DFT results

Calculations on TbFe4Ni6Si2 [P4/nmm] with DFT-PBE yield a unit-cell parameter a of 8.233 angstrom and a length of lattice vector c of 4.727 angstrom.
Calculations on Si8C5Ge3 [Pm] (at 10 GPa) with DFT (r2SCAN) yield a unit-cell parameter a of 6.407 angstrom, a b of 2.900 angstrom, a length of lattice vector c of 11.02 angstrom, a theoretical density of 4.143 g cm⁻³, a mean nearest-neighbour distance of 1.877 angstrom and a minimum distance from Si to its nearest neighbors of 1.822 angstrom.
Calculations on hexagonal InNi2 [P6_3/mmc] (at 6 GPa) with DFT (r2SCAN) yield a unit-cell parameter a of 4.222 angstrom, a length of lattice vector c of 5.120 angstrom, a theoretical density of 9.758 g cm⁻³, a mean nearest-neighbour distance of 2.478 angstrom, a minimum distance from Ni to its nearest neighbors of 2.437 angstrom and a distance from nickel to the furthest atom in its first coordination sphere of 2.753 angstrom. Measurements on InNi2 (β, InNi2 type, P63/mmc) at ambient pressure find a = 4.179, c = 5.131 Å.
With DFT (LDA), we obtain for NiAs-type molybdenum mononitride (-2% uniaxial strain along [1-100]) a unit-cell parameter a of 2.782 angstrom, a length of lattice vector c of 5.638 angstrom, a theoretical density of 9.543 g cm⁻³, a mean nearest-neighbour distance of 2.142 angstrom, a minimum distance from N to its nearest neighbors of 2.142 angstrom and a distance from nitrogen to the furthest atom in its first coordination sphere of 2.146 angstrom. Experiment gives unstrained MoN (hexagonal) a density of 9.18 g/cm³ (theoretical density).
With r²SCAN+rVV10, we obtain for h-boron nitride (at 1.5 GPa) a unit-cell parameter a of 2.498 angstrom, a length of lattice vector c of 6.334 angstrom, a theoretical density of 2.408 g cm⁻³ and a mean nearest-neighbour distance of 1.442 angstrom. Measurements on BN (hexagonal layered, AA' stacking, P63/mmc) at ambient pressure find a = 2.507, c = 6.671 Å (300 K, synchrotron powder XRD). Measurements on BN (hexagonal, P63/mmc) at ambient pressure find a density of 2.28 g/cm³ (theoretical (X-ray) density).
With DFT (r2SCAN), we obtain for Mn3Nb3Li4Te2O16 [Cm] (+2.4% uniaxial strain along [010]) (remark: not the ground state) a unit-cell parameter a of 10.88 angstrom, a b of 6.172 angstrom, a length of lattice vector c of 10.39 angstrom, a theoretical density of 4.675 g cm⁻³, a mean nearest-neighbour distance of 1.938 angstrom and a minimum distance from Mn to its nearest neighbors of 2.077 angstrom.
Calculations on Al8Cr4Nd [I4/mmm] with DFT-PBE yield a unit-cell parameter a of 9.012 angstrom and a length of lattice vector c of 5.062 angstrom.
Calculations on PbZnSe2 [P-6m2] (at 0.5 GPa) with rev-vdW-DF2 yield a unit-cell parameter a of 4.040 angstrom, a length of lattice vector c of 17.19 angstrom, a theoretical density of 5.885 g cm⁻³, a mean nearest-neighbour distance of 2.582 angstrom, a minimum distance from Pb to its nearest neighbors of 2.818 angstrom and a distance from lead to the furthest atom in its first coordination sphere of 2.818 angstrom.
With DFT (r2SCAN), we obtain for Li3TaO4 (lithium orthotantalate) [Pmn2_1] (-0.5% uniaxial strain along [001]) a unit-cell parameter a of 6.521 angstrom, a b of 5.616 angstrom, a length of lattice vector c of 4.867 angstrom, a theoretical density of 4.952 g cm⁻³, a mean nearest-neighbour distance of 1.892 angstrom and a minimum distance from Li to its nearest neighbors of 1.949 angstrom.
With DFT-PBEsol, we obtain for TiMoRh3Co3 [P4mm] a unit-cell parameter a of 3.686 angstrom, a length of lattice vector c of 7.330 angstrom, a theoretical density of 10.49 g cm⁻³, a mean nearest-neighbour distance of 2.537 angstrom, a minimum distance from Mo to its nearest neighbors of 2.470 angstrom and a distance from molybdenum to the furthest atom in its first coordination sphere of 2.626 angstrom.
With DFT-PBEsol, we obtain for KLi3GeO4 [P-1] (-1.5% biaxial strain in the (001) plane) a unit-cell parameter a of 5.398 angstrom, a b of 5.894 angstrom, a length of lattice vector c of 6.776 angstrom, a theoretical density of 3.312 g cm⁻³, a mean nearest-neighbour distance of 1.918 angstrom and a minimum distance from Ge to its nearest neighbors of 1.766 angstrom.
With DFT-PBEsol, we obtain for TaBiSr2O6 [Pmm2] (at 8 GPa) a unit-cell parameter a of 3.946 angstrom, a b of 7.588 angstrom, a length of lattice vector c of 5.020 angstrom, a theoretical density of 7.304 g cm⁻³, a mean nearest-neighbour distance of 2.070 angstrom and a minimum distance from Sr to its nearest neighbors of 2.361 angstrom.
Calculations on B3 aluminum arsenide (+1.5% uniaxial strain along [111]) with DFT-PBEsol yield a unit-cell parameter a of 5.698 angstrom, a theoretical density of 3.659 g cm⁻³, a mean nearest-neighbour distance of 2.463 angstrom, a minimum distance from As to its nearest neighbors of 2.463 angstrom, a distance from arsenic to the furthest atom in its first coordination sphere of 2.480 angstrom and a mean transverse normal strain of -0.309 %. Experimentally, unstrained AlAs (F-43m) has a = 5.66 Å (298 K) and a density of 3.73 g/cm³ (300 K).
Calculations on Al4Mn3O6F6 [I-43m] with PBE+U yield a unit-cell parameter a of 8.408 angstrom.
With DFT (r2SCAN), we obtain for TaNbAsP [Imm2] (-1.2% biaxial strain in the (010) plane) a unit-cell parameter a of 3.336 angstrom, a b of 3.441 angstrom, a length of lattice vector c of 11.46 angstrom, a theoretical density of 9.585 g cm⁻³, a mean nearest-neighbour distance of 2.543 angstrom and a minimum distance from Ta to its nearest neighbors of 2.508 angstrom.
With PBE+D3(BJ), we obtain for trigonal Se [P3221] (at 6 GPa) a unit-cell parameter a of 3.766 angstrom, a length of lattice vector c of 5.157 angstrom, a theoretical density of 6.209 g cm⁻³, a mean nearest-neighbour distance of 2.471 angstrom, a minimum distance from Se to its nearest neighbors of 2.471 angstrom and a distance from selenium to the furthest atom in its first coordination sphere of 2.471 angstrom. Measurements on Se (gray, P3121) at ambient pressure find a = 4.36, c = 4.95 Å (298 K). Measurements on Se (metallic, P3121) at ambient pressure find a density of 4.79 g/cm³ (298 K).